First-principles data

A two-dimensional crystal of GeSeTe (biaxially strained in plane by -0.5%) was studied in HSE06, where its density of states within about 0.2 eV of the Fermi level equals 0.324 states/eV per atom, its energy relative to the unstrained cell equals 1.470 meV/atom and its mean in-plane stress, positive in tension equals -0.512 N/m.

AuBiO2 [P63/mmc] was studied in HSE06 (remark: doubtful: differences from other cells or methods may come from unequal k-meshes, smearings or other settings), where its calculated band gap equals 1.48 eV.

When KAuPSe3 (C2/m) is measured, a = 12.289, b = 7.21, c = 8.107 Å (single crystal, 298 K, single-crystal X-ray diffraction, on the paper's own axes). Within HSE06, monoclinic KAuPSe3 [No. 12] ([100] axis strained uniaxially by +2.4%) is found to have a lattice constant a of 12.80 Å, a lattice constant b of 7.336 Å, a lattice constant c of 8.194 Å, a density of 4.790 g/cm³, a mean distance to the nearest neighbour of 2.435 Å and a shortest distance from Se to its first shell of neighbours of 2.134 Å.

Within HSE06, tetragonal FeIn3 [No. 136] is found to have a calculated smallest direct gap of 0.869 eV.